Calculations on AgH4MoNSe4 (I-4, no. 82) (in the AgH4MoNS4 lattice) with r2SCAN+D3(BJ) yield a lowest optical phonon at the zone centre (negative if imaginary) of -187.0 cm⁻¹.
Calculations on PbBaSr2S4 (P2/m, no. 10) with PET-OMAD-S (machine-learned potential) yield a bulk modulus of 50 GPa.
Calculations on Au2BrI (P-421m, no. 113) (+1% [110] uniaxial strain) with DD-r2SCANH+SOC yield a calculated smallest direct gap of 2.804 eV.
With DD-r2SCANH, we obtain for wurtzite MgSe (P63mc, no. 186) a calculated smallest direct gap of 4.512 eV. Experimentally, MgSe (zincblende, F-43m) has a band gap of 4.0 eV.
Calculations on ZnCoBa2O2Se2 (P3m1, no. 156) with optB88-vdW+U (remark: not the ground state) yield a net magnetic moment of 0.38 μB per atom.
With r2SCAN+D3(BJ), we obtain for InRb2CsI6 (R3, no. 146) (remark: doubtful: it includes the strain energy of another functional's geometry) a formation energy of -1.48 eV per atom.
With DFT-HSE06, we obtain for Bi4PtPd3Lu4 (P-43m, no. 215) a longitudinal speed of sound in a polycrystal of 3.569 km/s, a transverse speed of sound in a polycrystal of 1.931 km/s and an elastic Debye temperature of 222.0 K.
Calculations on Ga3InAs4 (Pmm2, no. 25) ((010) in-plane biaxial strain of +1%, no out-of-plane cell relaxation) with DFT-r2SCAN (remark: without LO-TO splitting) yield a highest zone-center phonon frequency of 258 cm⁻¹.
Calculations on RhTi2 (I4/mmm, no. 139) ((100) in-plane biaxial strain of +1%, no out-of-plane cell relaxation) with DFT-r2SCAN (remark: without LO-TO splitting) yield a highest zone-center phonon frequency of 341 cm⁻¹.
With TASK, we obtain for antifluorite Rb2O a calculated smallest direct gap of 4.481 eV.
With DFT-r2SCAN, we obtain for AuLuO2 (P63/mmc, no. 194) a density of 10.74 g/cm³, a mean distance to the nearest neighbour of 2.080 Å, a lattice constant a of 3.447 Å, a lattice constant c of 12.14 Å and a mean distance from the Au site to its 2 nearest neighbours of 2.030 Å.
With DFT-HSE06, we obtain for AlGa2As3 (P3m1, no. 156) (external pressure of 4 GPa) a calculated band gap of 1.98 eV.
Calculations on SnAl5Fe4Mn2 (Imm2, no. 44) with PBEsol+DMFT yield a largest lasting moment of a d shell in the paramagnet of 2.573 μB and a largest instantaneous moment of a d shell of 2.979 μB.
With DFT-r2SCAN, we obtain for CdNa2KH5 (Immm, no. 71) a density of 2.550 g/cm³, a mean distance to the nearest neighbour of 2.196 Å, a lattice constant a of 3.893 Å, a lattice constant b of 5.961 Å, a lattice constant c of 11.37 Å and a mean distance from the Cd site to its 6 nearest neighbours of 2.030 Å.
Calculations on BaN6 (Fddd, no. 70) with MACE-MPA-0+D3(BJ) (machine-learned potential) yield a volume of 16.9 Å³ per atom.
With DFT-r2SCAN, we obtain for ZnHgCd2Se3S (Pmm2, no. 25) ((001) plane strained biaxially by +1.2%) (remark: without LO-TO splitting) a highest zone-center phonon frequency of 265 cm⁻¹.
Calculations on GaKO2 (I-42d, no. 122) with DFT (LDA) yield an elastic Debye temperature of 368.5 K.
Calculations on chalcopyrite MgSiN2 with DFT-r2SCAN yield a static dielectric constant of 8.5. In the lab, MgSiN2 (Pna21) shows a static permittivity of 9.5 (powder).
Calculations on AlCdNO (Pmc21, no. 26) (in the ZnAlNO lattice) with DFT-PBEsol yield a static dielectric constant of 8.2.
Calculations on Lu2Ge2O7 (C2/m, no. 12) with DFT-HSE06 yield a bulk modulus of 142 GPa.
Calculations on La4Se3SCl4 (Pm, no. 6) with DFT-PBEsol yield a mean electron effective mass of 0.65 electron masses.
With HSE12, we obtain for Pd4S (P-421c, no. 114) a density of states within about 0.4 eV of the Fermi level of 0.326 states/eV per atom.
With DFT-PBEsol, we obtain for Zn5Ge (C2/m, no. 12) (in the Pd5Ge lattice) a mean distance to the nearest neighbour of 2.614 Å and a mean distance from the Zn site to its first shell of neighbours of 2.793 Å.
Calculations on CoV3Hf2 (R-3m, no. 166) (-2% [11-20] uniaxial strain) with DFT-HSE06 yield a density of states within about 0.2 eV of the Fermi level of 0.293 states/eV per atom, an energy relative to the unstrained cell of 3.067 meV/atom and a uniaxial stress, positive in tension of -3.118 GPa.